{"compound": "rhombohedral AlBSb2", "space_group": "R3m", "method": "r2SCAN", "a [Å]": 4.034, "length of lattice vector c [Å]": 20.31}
{"compound": "AlB2", "system": "(10-11) thin film, thickness ≈ 12 Å", "method": "PBEsol", "a [Å]": 3.001, "b [Å]": 8.333, "mean nearest-neighbour distance [Å]": 1.906, "thickness between the outermost atoms [Å]": 10.54}
{"compound": "Al3In", "space_group": "R-3m", "system": "Sn substituting for In, under -1.5% of biaxial strain in the (111) plane, 11.1% Sn", "method": "PBE", "a [Å]": 5.923}
{"compound": "trigonal BaAlSiH", "space_group": "P3m1", "experiment": "a = 4.309 Å (powder)", "method": "PBEsol", "a [Å]": 4.307, "length of lattice vector c [Å]": 5.085, "density [g/cm^3]": 3.931, "mean nearest-neighbour distance [Å]": 2.144, "minimum interatomic distance [Å]": 1.750}
{"compound": "pyrite-type ZnSe2", "system": "Cl_{Se} center, 1 out of 16", "method": "PBEsol", "a [Å]": 6.232, "average distance from the impurity site to the 4 nearest atoms [Å]": 2.650, "per-atom volume change ΔV/V0 [%]": -0.264}
{"compound": "trigonal B3N2P", "space_group": "P3m1", "system": "Ge_{P} center, 1 out of 4", "method": "r2SCAN", "a [Å]": 2.769, "length of lattice vector c [Å]": 7.042, "average distance from the impurity site to the 4 nearest atoms [Å]": 1.936, "per-atom volume change ΔV/V0 [%]": 0.669}
{"compound": "monoclinic In2Al3P2As3", "space_group": "Cm", "method": "LDA", "a [Å]": 7.002, "b [Å]": 4.043, "length of lattice vector c [Å]": 16.70}
{"compound": "monoclinic YNbO4", "space_group": "P2/c", "system": "H_{O} center (4-fold site), 1 out of 16", "method": "PBE", "a [Å]": 5.133, "b [Å]": 5.486, "length of lattice vector c [Å]": 5.344, "average distance from the dopant atom to the nearest neighboring atom [Å]": 1.948, "per-atom volume change ΔV/V0 [%]": 0.031}
{"compound": "tetragonal CdAl2Te4", "space_group": "I41/amd", "system": "Ga_{Cd} center, 1 out of 4", "method": "r2SCAN", "a [Å]": 8.358, "length of lattice vector c [Å]": 11.71, "average distance from the impurity site to the 4 nearest atoms [Å]": 2.724, "per-atom volume change ΔV/V0 [%]": -0.836}
{"compound": "orthorhombic TlI", "space_group": "Cmcm", "system": "Se_{I} center, 1 out of 12", "method": "r2SCAN+rVV10", "a [Å]": 4.448, "b [Å]": 12.89, "length of lattice vector c [Å]": 5.188, "average distance from the impurity site to the 7 nearest atoms [Å]": 3.268, "per-atom volume change ΔV/V0 [%]": -2.658}
{"compound": "β-Y2Si2O7", "space_group": "C2/m", "system": "In_{Y} center, 1 out of 8", "method": "PBE", "a [Å]": 6.894, "b [Å]": 9.019, "length of lattice vector c [Å]": 4.775, "average distance from the impurity site to the 6 nearest atoms [Å]": 2.215, "per-atom volume change ΔV/V0 [%]": -0.927}
{"compound": "Nb2O5", "space_group": "Pmmn", "experiment": "Nb2O5 (phase not stated): density = 4.47 g/cm³ (theoretical (fully dense))", "method": "r2SCAN", "a [Å]": 3.821, "b [Å]": 12.93, "length of lattice vector c [Å]": 3.970, "density [g/cm^3]": 4.500, "mean nearest-neighbour distance [Å]": 1.857, "minimum interatomic distance [Å]": 1.780}
{"compound": "Ga2AlAs3", "space_group": "Cm", "system": "Zn substituting for Ga (site 2 of 2), under -1.6% of biaxial strain in the (10-10) plane ({211} on the underlying cubic axes), 12.5% Zn", "method": "PBE", "a [Å]": 7.123, "b [Å]": 4.006, "length of lattice vector c [Å]": 9.808, "average distance from the impurity site to the 4 nearest atoms [Å]": 2.451, "per-atom volume change ΔV/V0 [%]": 0.002}
{"compound": "WMoS4", "space_group": "P-6m2", "system": "Sb substituting for W, 1 in 4", "method": "r2SCAN+D3(BJ)", "a [Å]": 3.252, "length of lattice vector c [Å]": 12.21, "average distance from the impurity site to the 6 nearest atoms [Å]": 2.523, "per-atom volume change ΔV/V0 [%]": 4.032}
{"compound": "monoclinic ordered In0.4Al0.6Sb", "space_group": "Cm", "method": "PBE", "a [Å]": 7.816, "b [Å]": 4.515, "length of lattice vector c [Å]": 18.61}
{"compound": "monoclinic In2Ga3AlAs6", "space_group": "Cm", "method": "PBEsol", "a [Å]": 15.24, "b [Å]": 4.091, "length of lattice vector c [Å]": 9.785, "density [g/cm^3]": 5.182, "mean nearest-neighbour distance [Å]": 2.479, "lattice parameter β (conventional cell) [degrees]": 105.9}